{"formula": "AuGa2", "sg": "Fm-3m", "xc": "GGA-PBEsol", "density [g/cm³]": 9.928, "mean distance to the nearest neighbour [Å]": 2.634, "lattice constant a [Å]": 6.083, "mean distance from the Ga site to its 4 nearest neighbours [Å]": 2.634, "lab value": "a = 6.08 Å (fluorite, 298 K)"}
{"formula": "TiSSe", "sg": "P3m1", "xc": "optB88-vdW", "formation energy [eV/atom]": -1.44}
{"formula": "H4MnO2Br2", "sg": "C2/m", "xc": "GGA-PBEsol", "remark": "not the ground state; doubtful", "mean electron effective mass [m_e]": 1.92}
{"formula": "Sc2RuBiO6", "sg": "R3", "case": "(0001) in-plane biaxial strain of -0.75%", "xc": "GGA-PBEsol", "density of states within about 0.2 eV of the Fermi level [states/eV per atom]": 0.475, "spin polarisation near the Fermi level [%]": -97.04, "largest spin moment on one atom [μB]": 0.806}
{"formula": "FeCo2Ni", "sg": "P4/mmm", "xc": "SCAN", "net magnetic moment [μB/atom]": 1.78}
{"formula": "LaNdH6", "sg": "R-3m", "case": "-3% uniaxial strain along [11-20]", "xc": "GGA-PBE", "remark": "doubtful", "density of states within about 0.2 eV of the Fermi level [states/eV per atom]": 0.164, "spin polarisation near the Fermi level [%]": 85.55}
{"formula": "GaB2P3", "sg": "Cmc21", "xc": "GGA-PBE", "volume [Å³/atom]": 14.4}
{"formula": "SnZrO3", "sg": "R3m", "case": "(0001) in-plane biaxial strain of -0.5%", "xc": "GGA-PBEsol", "lowest optical phonon at the zone centre (negative if imaginary) [cm⁻¹]": 137.5, "mean electronic relative permittivity": 5.972, "long-wavelength refractive index (mean over directions)": 2.444, "birefringence (extraordinary less ordinary index)": -0.103}
{"formula": "CdSnBr6", "sg": "R3", "xc": "PET-OMAD-S+D3(BJ) (machine-learned potential)", "elastic constant C44 [GPa]": 7.42, "Poisson's ratio (Hill average)": 0.273}
{"formula": "TiO2", "sg": "P3121", "xc": "SevenNet-l3i5+D3(BJ) (machine-learned potential)", "volume [Å³/atom]": 17.0, "lab value": "TiO2 (P42/mnm): volume = 10.41 Å³/atom (diffraction)"}
{"formula": "CoMg2", "sg": "P-3m1", "xc": "EAM (force field)", "shear modulus (Hill average) [GPa]": 22.25, "Young's modulus (Hill average) [GPa]": 59.57, "elastic constant C11 [GPa]": 105.0, "elastic constant C12 [GPa]": 48.03, "elastic constant C13 [GPa]": 33.84, "elastic constant C33 [GPa]": 113.5}
{"formula": "InGa4P2Sb3", "sg": "R3m", "xc": "GGA-PBEsol", "formation energy [eV/atom]": -0.15}
{"formula": "Cd2MgS3", "sg": "P3m1", "xc": "GW (G₀W₀@LDA)", "computed band gap [eV]": 2.73}
{"formula": "ZnSnO3", "sg": "P2/c", "xc": "r²SCAN", "formation energy [eV/atom]": -1.58}
{"formula": "InGaAl2N4", "sg": "P-42m", "case": "under 7.5 GPa", "xc": "HSE06", "computed band gap [eV]": 3.24}
{"formula": "In5GaP2As4", "sg": "Cm", "xc": "PET-OMAD-S+D3(BJ) (machine-learned potential)", "remark": "without LO-TO splitting", "highest zone-center phonon frequency [cm-1]": 335}
{"formula": "SnSi3", "sg": "P-4m2", "case": "(110) in-plane biaxial strain of -1%", "xc": "GGA-PBE", "energy relative to the unstrained cell [meV/atom]": 2.019, "mean in-plane stress, positive in tension [GPa]": -1.308}
{"formula": "Cs2MnPtI6", "sg": "P-3m1", "xc": "GGA-PBE", "density [g/cm³]": 5.114, "mean distance to the nearest neighbour [Å]": 3.120, "lattice constant a [Å]": 8.307, "lattice constant c [Å]": 6.939, "mean distance from the Pt site to its 6 nearest neighbours [Å]": 2.856}
{"formula": "TiSiC2", "sg": "P-4m2", "xc": "GGA-PBE", "remark": "without LO-TO splitting", "highest zone-center phonon frequency [cm-1]": 747}
{"formula": "Ti2O3", "sg": "R-3c", "case": "at 15 GPa", "xc": "GGA-PBEsol", "density of states at the Fermi level [states/eV per atom]": 0.394}
{"formula": "PbSrHfTiO6", "sg": "F-43m", "xc": "MACE-MPA-0 (machine-learned potential)", "remark": "without LO-TO splitting", "highest zone-center phonon frequency [cm-1]": 796}
{"formula": "SnSi3C4", "sg": "P-43m", "case": "-2.4% strain applied along the [111] axis", "xc": "GW (G₀W₀@PBE)", "computed smallest direct gap [eV]": 2.372}
{"formula": "Mg4TeSe3", "sg": "R3m", "xc": "GGA-PBE", "density [g/cm³]": 3.340, "mean distance to the nearest neighbour [Å]": 2.618, "lattice constant a [Å]": 4.326, "lattice constant c [Å]": 42.48, "mean distance from the Te site to its 4 nearest neighbours [Å]": 2.760}
{"formula": "Pt2SnTe6", "sg": "P-3m1", "case": "-1% strain applied along the [1-100] axis", "xc": "PBE+D3(BJ)", "density of states within about 0.2 eV of the Fermi level [states/eV per atom]": 0.478, "energy relative to the unstrained cell [meV/atom]": 0.617, "uniaxial stress, positive in tension [GPa]": -0.743}